Q: What does PET-OMAD-S (machine-learned potential) give for emplectite (BiCuS2) (under uniaxial strain of +3% in the [100] direction, other dimensions fixed)?
A: The energy relative to the unstrained cell is 5.057 meV/atom and the uniaxial stress, positive in tension is 2.470 GPa.

Q: What does r2SCAN give for ordered NiSi0.25Ge0.75 (Pm, #6) (+2% (001) biaxial strain, out-of-plane dimension fixed)?
A: The mean distance to the nearest neighbour is 2.331 Å, the shortest distance from Ni to its first shell of neighbours is 2.277 Å and the longest distance from Ni to its first shell of neighbours is 2.872 Å.

Q: What does LAK give for Mn2FeNi intermetallic (P4/mmm, #123) (remark: doubtful: it includes the strain energy of another functional's geometry)?
A: The energy of formation is 0.05 eV/atom.

Task: estimate the HSE06 result for zircon-type ScPO4 (I41/amd) (-0.5% biaxial strain in the (001) plane).
Answer: computed band gap 6.75 eV
In experiments on unstrained ScPO4 (I41/amd), the optical gap is 7.5 eV (powder, exciton peak in VUV luminescence excitation spectrum).

Task: estimate the r2SCAN result for the magnesium phosphide Mg3P2 (P-3m1, #164) ((0001) biaxial strain, ε = +0.5%).
Answer: computed smallest direct gap 2.334 eV
In the lab, unstrained Mg3P2 (Ia-3) shows a band gap of 1.6 eV (approximate value).

Q: What does PBE+SOC give for the titanium molybdenum nitride TiMoN2 (P-3m1, #164) (lattice fixed to that of ZrMoN2)?
A: The mean Fermi velocity is 3.098 10⁵ m/s.

Task: estimate the rVV10 result for ordered Mg0.5Cd0.5PbO2 (I4mm, #107) ((001) biaxial strain, ε = -0.8%) (remark: doubtful: the gap is so narrow that the bands may be inverted).
Answer: mean electron mass 0.31 m_e

Q: What does r2SCAN+D3(BJ) give for the yttrium scandium indium nitride YSc2InN4 (I-4m2, #119) ((001) biaxial strain, ε = +1.5%)?
A: The volume is 12.7 Å³/atom.